DFT results

r²SCAN+SOC predicts that a neutral N vacancy (site 1 of 3) in Hf3Zr3CN3 [Cm] (30-atom cell) has a density of electronic states g(E) within roughly 0.4 eV on either side of the Fermi level of 0.494 states/eV per atom.
mTASK gives a neutral Sn-on-Ti antisite (site 2 of 2) in Ti2NbSn [Ama2] (32-atom cell) a density of electronic states g(E) within roughly 0.4 eV on either side of the Fermi level of 0.993 states/eV per atom.
HISS gives In substituting for Al (site 2 of 2) in D022 NbAl3 [I4/mmm] (3.7% In) a density of electronic states g(E) within roughly 0.4 eV on either side of the Fermi level of 0.122 states/eV per atom.
HSE06 predicts that TiNbWAl9 [Cm] has a density of electronic states g(E) within roughly 0.4 eV on either side of the Fermi level of 0.137 states/eV per atom.
PBEsol predicts that Fe substituting for Mg in Ba2MgRuO6 [Fm-3m] (1 in 4) (remark: not the ground state) has a density of electronic states g(E) within roughly 0.4 eV on either side of the Fermi level of 0.469 states/eV per atom, a degree of spin polarisation around E_F of 43.21 %, a net spin magnetisation per cell of 11.86 μB and a highest spin magnetic moment among all atomic sites of 3.602 μB.
PBEsol predicts that orthorhombic AgCu4Ti3 [Pmm2, No. 25] has a density of electronic states g(E) within roughly 0.4 eV on either side of the Fermi level of 0.801 states/eV per atom.
vdW-DF3-opt2 predicts that orthorhombic Ge4Hf2Ni4Ti [Immm, No. 71] has a density of electronic states g(E) within roughly 0.4 eV on either side of the Fermi level of 0.460 states/eV per atom.
r2SCAN predicts that indium-site germanium (site 1 of 6) in monoclinic Ag4Au5In6 [Cm, No. 8] (sublattice concentration 1/18) has a density of electronic states g(E) within roughly 0.4 eV on either side of the Fermi level of 0.340 states/eV per atom.
r²SCAN+D3(BJ)+SOC predicts that a neutral Sn vacancy in ZrTaSn2Se8 [P2/m] (36-atom cell) (remark: doubtful: the cell, or its vacuum, may be too small for this result) has a density of electronic states g(E) within roughly 0.4 eV on either side of the Fermi level of 0.202 states/eV per atom.
r2SCAN gives trigonal Pt4Se5Te5Ti [P3m1, No. 156] a density of electronic states g(E) within roughly 0.4 eV on either side of the Fermi level of 0.368 states/eV per atom, a degree of spin polarisation around E_F of 9.23 % and a highest spin magnetic moment among all atomic sites of 0.149 μB.
optB88-vdW predicts that tetragonal InMgRh2 [P4/mmm, No. 123] has a density of electronic states g(E) within roughly 0.4 eV on either side of the Fermi level of 0.359 states/eV per atom.
LDA predicts that tetragonal IrSi3Y [I4mm, No. 107] has a density of electronic states g(E) within roughly 0.4 eV on either side of the Fermi level of 0.299 states/eV per atom.
PBEsol predicts that monoclinic titanium disilicide [P21/m, No. 11] has a density of electronic states g(E) within roughly 0.4 eV on either side of the Fermi level of 0.285 states/eV per atom, an arithmetic mean of the Voigt and Reuss shear moduli of 115.8 GPa, an aggregate Young's modulus Y (VRH) of 272.7 GPa, a Hill-averaged Poisson ratio of 0.178, a longitudinal sound velocity v_l (polycrystalline) of 8.447 km/s and a transverse acoustic velocity v_T in polycrystalline form of 5.287 km/s. In experiments on TiSi2 (Fddd), the shear modulus is 115 GPa, the Poisson's ratio is 0.24, the longitudinal speed of sound is 8.63 km/s (at room temperature, from the elastic constants, on a single crystal) and the transverse speed of sound is 5.34 km/s (at room temperature, from the elastic constants, on a single crystal). In experiments on TiSi2 (orthorhombic, Fddd), the Young's modulus is 255.6 GPa.
PBEsol predicts that a neutral Ta vacancy in Hf2Ta2C3N [Pmmm] (32-atom cell) has a density of electronic states g(E) within roughly 0.4 eV on either side of the Fermi level of 0.225 states/eV per atom.
LDA gives gold-site lead in cubic AgAuCa2 [Fm-3m, No. 225] (sublattice concentration 1/8) a density of electronic states g(E) within roughly 0.4 eV on either side of the Fermi level of 0.595 states/eV per atom.
HSE12 predicts that a neutral ruthenium vacancy (4-fold site) in hexagonal CaP4Ru6 [P-6m2, No. 187] (33-atom simulation cell) has a density of electronic states g(E) within roughly 0.4 eV on either side of the Fermi level of 0.300 states/eV per atom.
r2SCAN gives orthorhombic CS3Sc4 [Cmmm, No. 65] a density of electronic states g(E) within roughly 0.4 eV on either side of the Fermi level of 0.314 states/eV per atom.
BEEF-vdW predicts that a neutral lanthanum vacancy (11-fold site) in monoclinic CoGe2La2 [C2/m, No. 12] (30-atom simulation cell) has a density of electronic states g(E) within roughly 0.4 eV on either side of the Fermi level of 0.861 states/eV per atom.
mBEEF gives orthorhombic MoS8Ta2W [Imm2, No. 44] a density of electronic states g(E) within roughly 0.4 eV on either side of the Fermi level of 0.341 states/eV per atom.
HSE06 predicts that monoclinic Al5NbTi4 [Cm, No. 8] has a density of electronic states g(E) within roughly 0.4 eV on either side of the Fermi level of 0.502 states/eV per atom.
r2SCAN predicts that orthorhombic MoSiTi [Pnma, No. 62] has a density of electronic states g(E) within roughly 0.4 eV on either side of the Fermi level of 0.480 states/eV per atom.
PBEsol gives indium-site ruthenium in cubic AuIn2 [Fm-3m, No. 225] (12.5% Ru-doped) a density of electronic states g(E) within roughly 0.4 eV on either side of the Fermi level of 0.580 states/eV per atom, a degree of spin polarisation around E_F of -16.32 % and a highest spin magnetic moment among all atomic sites of 1.172 μB.
PBEsol gives the (100) orthorhombic As2CoCr surface [Pmn21, No. 31] (slab thickness = 5.2 Å) a density of electronic states g(E) within roughly 0.4 eV on either side of the Fermi level of 0.802 states/eV per atom, a degree of spin polarisation around E_F of 9.00 % and a highest spin magnetic moment among all atomic sites of 2.664 μB.
mBEEF predicts that oxygen-site sulfur (site 1 of 3) in monoclinic Al3Ga2O8 [C2/m, No. 12] (sublattice concentration 1/16) has a density of electronic states g(E) within roughly 0.4 eV on either side of the Fermi level of 0.336 states/eV per atom.
PBEsol gives a neutral Pd interstitial in Pd13Tl9 [P-3m1] (44-atom cell) a density of electronic states g(E) within roughly 0.4 eV on either side of the Fermi level of 0.369 states/eV per atom.
PBEsol gives hexagonal PbS6Ta3 [P63/mcm, No. 193] a density of electronic states g(E) within roughly 0.4 eV on either side of the Fermi level of 0.307 states/eV per atom.
LDA predicts that rhombohedral nickel selenide [R-3m, No. 166] has a density of electronic states g(E) within roughly 0.4 eV on either side of the Fermi level of 0.779 states/eV per atom.
WC gives ruthenium-site palladium (site 1 of 5) in hexagonal IrRu4 [P-6m2, No. 187] (12.5% Pd-doped) a density of electronic states g(E) within roughly 0.4 eV on either side of the Fermi level of 0.920 states/eV per atom.
HSE06 gives Cs2WClBr5 [I4mm] a density of electronic states g(E) within roughly 0.4 eV on either side of the Fermi level of 0.308 states/eV per atom.
AM05 gives tetragonal Ag3Sc2 [I4/mmm, No. 139] a density of electronic states g(E) within roughly 0.4 eV on either side of the Fermi level of 0.733 states/eV per atom.
HSE06 predicts that Se substituting for Te in Y5Ni2Te [Fmmm] (1 in 4) has a density of electronic states g(E) within roughly 0.4 eV on either side of the Fermi level of 0.676 states/eV per atom.
r²SCAN+D3(BJ)-ATM gives tetragonal AlCu2Te4Zn [I-42m, No. 121] a density of electronic states g(E) within roughly 0.4 eV on either side of the Fermi level of 0.441 states/eV per atom.